Computed values

Q: What does r2SCAN+rVV10 give for a sheet of CrBr2 in C2/m, No. 12 (1 layer thick) (remark: not the ground state)?
A: The electron affinity is 4.30 eV.

Task: estimate the PBEsol result for the (010) surface plane of double perovskite TaLa2LiO6 (film thickness 11.5 Å).
Answer: electron affinity 2.14 eV

Q: What does LDA give for a sheet of W2MoS3Se3 in Cm (1 layer) (remark: doubtful)?
A: The electron affinity is 4.13 eV.

Q: What does HSE06@PBE give for a sheet of ordered In0.5Ga0.5Se in Pm, No. 6 (2-layer stack)?
A: The electron affinity is 4.09 eV.

Q: What does r2SCAN give for the (101) surface plane of tetragonal HgCu2I4 (film thickness 16.2 Å)?
A: The electron affinity is 4.24 eV.

Task: estimate the PBEsol result for the (11-20) surface plane of CuPt-ordered In0.5Al0.5P (film thickness 6.1 Å).
Answer: electron affinity 4.86 eV

Q: What does vdW-DF-cx give for the (001) surface of diamond cubic Si in Fd-3m (10.9 Å film, hydrogen-capped)?
A: The electron affinity is 3.88 eV.

Task: estimate the r2SCAN result for the (100) surface plane of VNbO5 in Pmn21, No. 31 (film thickness 5.6 Å).
Answer: electron affinity 5.14 eV

Task: estimate the HSE06@PBE result for the (010) surface plane of ordered GaAs0.5P0.5 in Cm, No. 8 (film thickness 5.9 Å).
Answer: electron affinity 4.30 eV

Task: estimate the PBE0@PBE result for a sheet of Janus SnSSe (3-layer stack) (remark: doubtful).
Answer: electron affinity 5.26 eV

In experiments on Te (P3121), the electron affinity is 4.6 eV.
Task: estimate the WC result for the (0001) surface plane of t-Te (film thickness 11.9 Å).
Answer: electron affinity 5.01 eV

In experiments on In2O3 (Ia-3), the electron affinity is 4.5 eV.
Q: What does PBE give for the (0001) surface plane of corundum-type In2O3 in R-3c, No. 167 (film thickness 9.8 Å)?
A: The electron affinity is 5.10 eV.

Q: What does HSE06@PBE give for the (001) surface plane of β-CsCl (film thickness 6.9 Å)?
A: The electron affinity is 0.90 eV.

Experimentally, InSe (layered, R3m) has an electron affinity of 4.45 eV (few layers).
Q: What does r2SCAN+D3(BJ) give for a sheet of beta-InSe (1 layer thick)?
A: The electron affinity is 4.20 eV.

Task: estimate the rSCAN result for a sheet of GaInSSe in R3m, No. 160 (3-layer stack) (remark: doubtful).
Answer: electron affinity 4.62 eV

Q: What does r2SCAN give for the (0001) surface plane of CrSr3N3 in P63/m, No. 176 (film thickness 10.4 Å)?
A: The electron affinity is 2.15 eV.